Crystal, Space group, Case, lab value, Functional, Result
trigonal Ti₃CN₂, P3̄m1, "substitutional oxygen on the nitrogen site, site fraction 1/8", -, PBE, lattice constant a 3.031 Å; lattice constant c 7.410 Å; mean distance from the doped site to its 6 nearest neighbours 2.212 Å; change in volume per atom 0.379 %
trigonal PtHfSe₃Te, P3m1, "substitutional zirconium on the hafnium site, site fraction 1/4", -, PBE+D3(BJ), lattice constant a 3.795 Å; lattice constant c 11.35 Å; mean distance from the doped site to its 6 nearest neighbours 2.709 Å; change in volume per atom -0.240 %
rhombohedral InBP₂, R3m, -, -, PBEsol, lattice constant a 3.629 Å; lattice constant c 18.80 Å; density 4.359 g/cm³; mean distance to the nearest neighbour 2.118 Å; shortest distance between two atoms 1.934 Å
orthorhombic titanium nickel silicide TiNiSi₂, Pmm2, "substitutional indium on the silicon site (site 1 of 2), site fraction 1/16", -, PBE, lattice constant a 3.757 Å; lattice constant b 3.935 Å; lattice constant c 3.576 Å; mean distance from the doped site to its 12 nearest neighbours 2.807 Å; change in volume per atom 2.797 %
hexagonal intermetallic Ti₅Nb, P6/mmm, "substitutional hafnium on the titanium site (14-fold site), site fraction 1/30", -, r²SCAN, lattice constant a 4.626 Å; lattice constant c 5.641 Å; mean distance from the doped site to its 14 nearest neighbours 3.029 Å; change in volume per atom 0.919 %
rutile SnO₂, P4₂/mnm, "substitutional germanium on the tin site, site fraction 1/8", -, r²SCAN, lattice constant a 4.727 Å; lattice constant c 3.166 Å; mean distance from the doped site to its 6 nearest neighbours 1.938 Å; change in volume per atom -2.914 %
tetragonal strontium cobalt arsenide SrCo₂As₂, I4/mmm, -, "a = 3.947, c = 11.773 Å (ThCr2Si2-type body-centred tetragonal, diffraction)", PBEsol, lattice constant a 3.909 Å; lattice constant c 11.43 Å; density 6.757 g/cm³; mean distance to the nearest neighbour 2.483 Å; shortest distance between two atoms 2.299 Å
6R-TaS₂, -, -, "a = 3.335, c = 35.85 Å (6R); TaS2 (phase not stated): density = 6.86 g/cm³", PBE+D3(BJ), lattice constant a 3.315 Å; lattice constant c 34.84 Å; density 7.364 g/cm³; mean distance to the nearest neighbour 2.464 Å; mean spacing of the layers 5.806 Å